* Cu3 S3 Ta1 Te1 in R3m: DFT (r2SCAN) V/N 22.0 Å³/atom
* Ag1 F6 Sb1 in Ia-3: DFT (r2SCAN) V/N 14.3 Å³/atom [expt.: volume = 14.93 Å³/atom (diffraction)]
* MnBr2·2H2O in C2/m: r2SCAN+U+rVV10 V/N 14.4 Å³/atom
* Ba1 Hf1 O9 Si3 in P-6c2: DFT (r2SCAN) V/N 14.2 Å³/atom [expt.: volume = 14.20 Å³/atom (diffraction)]
* Ge1 S2 Sc3 in Immm: DFT (r2SCAN) V/N 18.8 Å³/atom
* sulfoapatite Ba10(PO4)6S: DFT (r2SCAN) V/N 17.1 Å³/atom [expt.: volume = 17.00 Å³/atom (diffraction)]
* In2 Ni21 P6 in Fm-3m: DFT (r2SCAN) V/N 11.5 Å³/atom
* Cu3 Er2 S5 Tl1 in Cmcm: DFT (r2SCAN) V/N 19.8 Å³/atom